Q: What does SCAN give for 3C-SiC (F-43m) (+3% biaxial strain in the (001) plane) (remark: without LO-TO splitting)?
A: The highest Γ-point phonon frequency is 760 cm⁻¹.
Measurements on unstrained SiC (3C (zinc blende), F-43m) find a highest zone-centre phonon of 797.5 cm⁻¹ (292 K, FTIR reflectance).

Q: What does GFN1-xTB (tight binding) give for monoclinic AlIn3N4 (Cm) (remark: without LO-TO splitting)?
A: The highest Γ-point phonon frequency is 464 cm⁻¹.

Q: What does SevenNet-l3i5 (machine-learned potential) give for hexagonal CrN (P-6m2) (remark: without LO-TO splitting)?
A: The highest Γ-point phonon frequency is 374 cm⁻¹.
Experimentally, CrN (Fm-3m) has a highest zone-centre phonon of 403 cm⁻¹ (film, 300 K, far-infrared ellipsometry).

Q: What does rVV10 give for trigonal Ga3GeSbSe7 (P3m1) (remark: without LO-TO splitting)?
A: The highest Γ-point phonon frequency is 216 cm⁻¹.

Q: What does LDA give for a sheet of BSb (remark: without LO-TO splitting)?
A: The highest Γ-point phonon frequency is 734 cm⁻¹.

Task: estimate the vdW-DF-cx result for β-N4Si3 (-3% [1-100] uniaxial strain) (remark: without LO-TO splitting).
Answer: highest Γ-point phonon frequency 1050 cm⁻¹
As measured, unstrained N4Si3 (P63/m) has a highest zone-centre phonon of 1047 cm⁻¹ (Raman).

Task: estimate the MACE-MPA-0+D3(BJ) (machine-learned potential) result for Al3TaO7 (Cmmm) (remark: without LO-TO splitting).
Answer: highest Γ-point phonon frequency 923 cm⁻¹

Q: What does PET-MAD-S 1.6 (machine-learned potential) give for orthorhombic AgPtTa3W3 (Pmmm) (remark: without LO-TO splitting)?
A: The highest Γ-point phonon frequency is 203 cm⁻¹.

Task: estimate the r2SCAN+D3(BJ)-ATM result for orthorhombic BrHgPSr (Pmm2) (remark: without LO-TO splitting).
Answer: highest Γ-point phonon frequency 349 cm⁻¹

Q: What does PET-OMat-S (machine-learned potential) give for trigonal C6Si5Sn (P3m1) (remark: without LO-TO splitting)?
A: The highest Γ-point phonon frequency is 920 cm⁻¹.

Q: What does Tersoff (force field) give for orthorhombic Ge3Si5 (Cmm2) (+0.8% [010] uniaxial strain) (remark: without LO-TO splitting)?
A: The highest Γ-point phonon frequency is 514 cm⁻¹.

Task: estimate the SevenNet-l3i5 (machine-learned potential) result for AgInAsI (R3m) (remark: without LO-TO splitting).
Answer: highest Γ-point phonon frequency 205 cm⁻¹